As₂CdSn₂ in R3̄m
functional: r²SCAN
calculated electronic band gap: 0.00 eV

WS2 in P63/mmc, on the lattice of WSe2
functional: HSE06
calculated electronic band gap: 1.12 eV
experiment: unstrained WS2 (2H, P63/mmc): band gap = 1.35 eV (bulk)

CdHgSTe in R3m, at 1 GPa
functional: HSE03
calculated electronic band gap: 0.00 eV

NaSrNbBiO6 in F-43m, on the lattice of NaBaNbBiO6
functional: PBEsol
calculated electronic band gap: 0.00 eV

As₂Sb₂Se₃Te₃ in Pm
functional: HSE06@PBE
calculated electronic band gap: 0.41 eV

RuNiCu in I4mm, +1.5% uniaxial strain along [100]
functional: revTPSS
calculated electronic band gap: 0.00 eV

Re2S3Se in R3m
functional: optB88-vdW
calculated electronic band gap: 0.00 eV

In3GaP4 in P-4m2
functional: r²SCAN+D3(BJ)
calculated electronic band gap: 1.00 eV
experiment: In0.75Ga0.25P (P63mc): band gap = 1.6 eV (nanostructure, 10 K, photoluminescence assigned to band-to-band emission)

Ge₉Si₂Sn in Cm, +4.5% uniaxial strain along [010], other dimensions held
functional: optB88-vdW
calculated electronic band gap: 0.00 eV

AlB₃Sb₄ in P6̄m2
functional: r²SCAN
calculated electronic band gap: 0.00 eV

γ-NOTa
functional: HSE06@PBE
calculated electronic band gap: 3.58 eV
experiment: optical gap = 2.15 eV (roughly, at an unstated temperature)

Mn2SSe in P3m1, +1.6% biaxial strain in the (10-10) plane, other dimensions held
functional: PBE
remark: not the ground state
calculated electronic band gap: 0.28 eV